Computed values

Calculations on Fe<sub>2</sub>Ba<sub>2</sub>OSe<sub>2</sub>Cl<sub>2</sub> (I4/mmm, tetragonal) with hybrid DFT (HSE06) yield a largest atomic spin magnetic moment of 3.599 μ_B. Calculations on AgSrAs (I4<sub>1</sub>md, tetragonal) with DFT-PBEsol yield a transverse sound velocity v<sub>t</sub> of the polycrystalline aggregate of 2.083 km/s and a Debye temperature (elastic) of 238.1 K. Experiment gives AgSrAs (P63/mmc) a Debye temperature of 220 K (single crystal, calorimetric, low-temperature Cp/T fit with T^3 and T^5 terms). Calculations on Sn<sub>5</sub>Au<sub>6</sub> (C2/c, monoclinic) (+1.5% biaxial (001) strain at constant perpendicular cell length) with hybrid DFT (HSE06) yield a density of electronic states g(E) within roughly 0.4 eV on either side of the Fermi level of 0.342 states/eV per atom, a strain energy of 5.107 meV/atom and a direction-averaged in-plane stress σ<sub>ip</sub> (positive for tension) of 2.321 GPa. With r2SCAN+D4, we obtain for C18H10Cl2O2S2 (P21/c) an electron effective mass of 1.65 m₀. With hybrid DFT (HSE06), we obtain for Ba2SrZr2TiO9 (P-3m1) (on the lattice of Ba2SrZr2PbO9) an electron effective mass of 0.67 m₀. With MN12-SX, we obtain for ZnMg<sub>5</sub>S<sub>4</sub>TeSe (Pm, monoclinic) a calculated E<sub>g</sub>^dir of 2.339 eV. With hybrid DFT (HSE06), we obtain for Hf12Te3S (P1) (+2.4% biaxial strain in the (001) plane) a density of electronic states g(E) within roughly 0.4 eV on either side of the Fermi level of 0.480 states/eV per atom. Calculations on NaAlSiSe4 (I-4) (on the lattice of NaAlSiS4) with DFT-PBEsol yield an electron effective mass of 0.36 m₀. Calculations on PdB<sub>2</sub>SiO<sub>6</sub> (R-3, rhombohedral) with CHGNet 0.3.0 (machine-learned potential) yield a c<sub>44</sub> of 18.62 GPa, a Voigt-Reuss-Hill Poisson ratio ν<sub>VRH</sub> of 0.385, an isotropic aggregate V<sub>P</sub> of 6.932 km/s, a transverse sound velocity v<sub>t</sub> of the polycrystalline aggregate of 3.003 km/s and a Debye temperature (elastic) of 483.8 K. With DFT-PBEsol, we obtain for Ru<sub>4</sub>Nb<sub>3</sub>Ge<sub>4</sub> (Immm, orthorhombic) a density of electronic states g(E) within roughly 0.4 eV on either side of the Fermi level of 0.706 states/eV per atom. Calculations on Sn<sub>2</sub>NbTiAs<sub>2</sub> (P4mm, tetragonal) with DFT-PBEsol yield a volume per atom of 19 A^3/atom. With DFT-PBEsol, we obtain for Ni<sub>6</sub>VSi (P4/mmm, tetragonal) a density of electronic states g(E) within roughly 0.2 eV on either side of the Fermi level of 0.770 states/eV per atom. With DFT (r2SCAN), we obtain for AlKSiO<sub>4</sub> (I-4, tetragonal) (-1.5% biaxial (001) strain at constant perpendicular cell length) an electron effective mass of 0.51 m₀. With DFT (r2SCAN), we obtain for Co<sub>5</sub>Ti (Cm, monoclinic) (-0.75% equibiaxial strain in (010)) (remark: doubtful) a density of electronic states g(E) within roughly 0.2 eV on either side of the Fermi level of 0.899 states/eV per atom, a spin polarisation near the Fermi level of -46.10 % and a largest atomic spin magnetic moment of 1.634 μ_B. With DFT (LDA), we obtain for ZrNaPO<sub>5</sub> (C2/c, monoclinic) (remark: doubtful: it includes the strain energy of another functional's geometry) a ΔE<sub>f</sub> of -3.1 eV atom⁻¹. With DFT (r2SCAN), we obtain for CdMg<sub>2</sub>GeS<sub>4</sub> (Cm, monoclinic) (+1% equibiaxial strain in (001)) a calculated E<sub>g</sub>^dir of 1.057 eV. With DFT (LDA), we obtain for SbNiCl6 (R-3) (at 3 GPa) a volume per atom of 20 A^3/atom. With DFT-PBEsol, we obtain for Sn<sub>2</sub>CuYS<sub>4</sub> (P2/m, monoclinic) a volume per atom of 21 A^3/atom. Calculations on CeCuPO (R-3m) with DFT-PBEsol yield a ΔE<sub>f</sub> of -1.8 eV atom⁻¹. Calculations on Pt<sub>2</sub>VMoS<sub>8</sub> (P2, monoclinic) with DFT-PBEsol yield a magnetic moment per atom of 0.1 Bohr magnetons per atom. With r2SCAN+D3(BJ)-ATM+SOC, we obtain for PtTaSi (Pnma, orthorhombic) (+1.5% equibiaxial strain in (001)) a calculated band-gap energy of 0.0 eV. Calculations on Sn<sub>4</sub>VTe<sub>10</sub> (P-3m1, trigonal) (-2% axial strain in the [11-20] direction) with HSE06+D3(BJ) yield a magnetic moment per atom of 0.1 Bohr magnetons per atom. Calculations on CoIr<sub>2</sub>Fe (Pmmn, orthorhombic) (+2% biaxial (001) strain at constant perpendicular cell length) with MS-B86bl yield a magnetic moment per atom of 0.9 Bohr magnetons per atom. Calculations on CoCeSi (P4/nmm, tetragonal) with DFT-PBEsol yield a spin polarisation near the Fermi level of 76.30 % and a largest atomic spin magnetic moment of 0.611 μ_B.